Computed values

Calculations on rutile stannic oxide ([100], [001] shear strain component = +0.75%) with MACE-MPA-0+D3(BJ) (machine-learned potential) yield a wavenumber of the lowest-lying optical phonon at the Brillouin zone centre (negative if imaginary) of 99.17 cm⁻¹.
Calculations on BaAl2HfO6 in R32 with DFT (PBEsol) yield a calculated direct gap E_g,dir of 3.287 eV.
Calculations on antimony in Pm-3m with DFT (PBE) (remark: doubtful) yield a near-Fermi-level density of states (DOS, window half-width ≈ 0.4 eV) of 0.511 states/eV per atom.
With MACE-MPA-0 (machine-learned potential), we obtain for PdNi3Ge2Si2 in Pm a formation energy from the elements of -0.41 eV/atom.
Calculations on VTaSe4 in P-6m2 (alternating spin-up and spin-down (0001) planes) with PBE+D3(BJ) yield a theoretical density of 7.438 g/cm^3 and an average nearest-neighbour interatomic distance of 2.543 Å.
With DFT-LDA, we obtain for Zn7GeO8 in Cm a formation energy from the elements of -1.47 eV/atom.
Calculations on Cs2Pb2Cl3Br3 in Pmmm with DFT-LDA yield a calculated band-gap energy of 1.44 eV. Measurements on CsPbBr1.5Cl1.5 (alloy, Pnma) find a band gap of 2.6 eV (diffuse reflectance).
With DFT (PBEsol), we obtain for Co5Ni in P2/m (+1.5% isotropic strain within the (001) plane) a near-Fermi-level density of states (DOS, window half-width ≈ 0.2 eV) of 1.122 states/eV per atom, a spin polarisation near the Fermi level of -73.38 %, a largest single-site spin moment (m_max) of 1.673 μ_B and a mean in-plane normal stress in the tension-positive convention of 7.192 GPa.
Calculations on NbRe3S4Te4 in R3m with DFT-LDA yield a formation energy from the elements of -0.59 eV/atom.
With r2SCAN meta-GGA, we obtain for Zr2Sn2S5Se3 in Pm (remark: doubtful: the gap is so narrow that the bands may be crossed or inverted) a calculated direct gap E_g,dir of 0.836 eV.
Calculations on InAlAsSb in R3m (-1% [0001] uniaxial strain) with PET-OMAD-S (machine-learned potential) yield a wavenumber of the lowest-lying optical phonon at the Brillouin zone centre (negative if imaginary) of 42.35 cm⁻¹.
With DFT (PBEsol), we obtain for Co2GeSi in P21 ((001)-plane biaxial strain: +3%, cell clamped out of plane) a total energy per atom referenced to zero strain of 27.19 meV/atom and a mean in-plane normal stress in the tension-positive convention of 11.88 GPa.
Calculations on FePt2Ni in P4/mmm (pressurized to 4.5 GPa) with EAM (force field) yield a cell volume per atom of 12.5 Å3/atom.
With DFT (PBEsol), we obtain for rutile germanium oxide (pressurized to 15 GPa) a wavenumber of the lowest-lying optical phonon at the Brillouin zone centre (negative if imaginary) of 117.5 cm⁻¹, a relative permittivity ε_r (electronic contribution, averaged over directions) of 4.143, a zero-frequency electronic refractive index (directional average) of 2.035 and an optical birefringence (extraordinary minus ordinary) of 0.078. Measurements on GeO2 (P42/mnm) at ambient pressure find an electronic permittivity of 4.4 (along c). Measurements on GeO2 (hexagonal, P3121) at ambient pressure find a size of the birefringence of 0.04. Measurements on GeO2 (tetragonal, rutile, P42/mnm) at ambient pressure find a refractive index of 2.05.
With DFT (PBE), we obtain for ScInO3 in R3c a cell volume per atom of 12.6 Å3/atom.
With DFT (PBE), we obtain for ZrNb2MoN4 in Cm a near-Fermi-level density of states (DOS, window half-width ≈ 0.2 eV) of 0.322 states/eV per atom.